Computed values

## ScInAlN3 (space group P3m1, No. 156)
LDA results
elastic stiffness coefficient c33: 460.1 GPa
elastic stiffness coefficient c44: 119.6 GPa
ν_VRH: 0.252
longitudinal acoustic velocity (polycrystalline average): 8.206 km s⁻¹
shear sound speed (polycrystalline): 4.725 km s⁻¹
elastic Debye temperature θ_D: 714.2 K

## InBP2 (space group R3m, No. 160)
PBEsol results
elastic stiffness coefficient c33: 242.6 GPa
elastic stiffness coefficient c44: 41.30 GPa
ν_VRH: 0.287
calculated Vickers hardness (empirical relation): 6.447 GPa
longitudinal acoustic velocity (polycrystalline average): 5.730 km s⁻¹
shear sound speed (polycrystalline): 3.129 km s⁻¹

## W5Mo3 (space group R32, No. 155)
r2SCAN results
elastic stiffness coefficient c33: 416.1 GPa
elastic stiffness coefficient c44: 167.7 GPa
ν_VRH: 0.314
longitudinal acoustic velocity (polycrystalline average): 5.457 km s⁻¹
shear sound speed (polycrystalline): 2.842 km s⁻¹
elastic Debye temperature θ_D: 375.4 K

## KYO2 (space group R-3m, No. 166)
LDA results
elastic stiffness coefficient c33: 158.9 GPa
elastic stiffness coefficient c44: 41.91 GPa
ν_VRH: 0.249
longitudinal acoustic velocity (polycrystalline average): 6.352 km s⁻¹
shear sound speed (polycrystalline): 3.674 km s⁻¹
elastic Debye temperature θ_D: 491.5 K

## InGaAlN3 (space group P3m1, No. 156)
PBEsol results
elastic stiffness coefficient c33: 360.0 GPa
elastic stiffness coefficient c44: 66.65 GPa
ν_VRH: 0.291
calculated Vickers hardness (empirical relation): 12.38 GPa
longitudinal acoustic velocity (polycrystalline average): 7.001 km s⁻¹
shear sound speed (polycrystalline): 3.800 km s⁻¹

## AgHF2 (space group R-3m)
PBEsol results
elastic stiffness coefficient c33: 71.89 GPa
elastic stiffness coefficient c44: 3.49 GPa
ν_VRH: 0.468
longitudinal acoustic velocity (polycrystalline average): 3.365 km s⁻¹

## NiAs-type NiTe (space group P63/mmc)
PBEsol results
elastic stiffness coefficient c33: 177.4 GPa
elastic stiffness coefficient c44: 34.20 GPa
orientationally averaged unscreened plasma frequency: 6.008 eV
intraband plasma frequency ω_p (E ∥ ab): 5.632 eV
Drude plasma energy ħω_p along the c axis: 6.697 eV
ρ × λ (directional average): 8.073 10⁻¹⁶ Ω m²

## AlB2-type ZrB2, pressurized to 7.5 GPa
PBEsol results
elastic stiffness coefficient c33: 496.9 GPa
elastic stiffness coefficient c44: 289.4 GPa
ν_VRH: 0.145
longitudinal acoustic velocity (polycrystalline average): 9.919 km s⁻¹
shear sound speed (polycrystalline): 6.392 km s⁻¹
elastic Debye temperature θ_D: 976.0 K
expt.: ZrB2 (P6/mmm) at ambient pressure: C33 = 436 GPa (single crystal, 300 K, rectangular parallelepiped resonance), Poisson's ratio = 0.11 (polycrystal), Debye temperature = 585 K (calorimetric, low temperature, acoustic modes only convention, low-temperature heat capacity); ZrB2 (hexagonal, P6/mmm) at ambient pressure: C44 = 248 GPa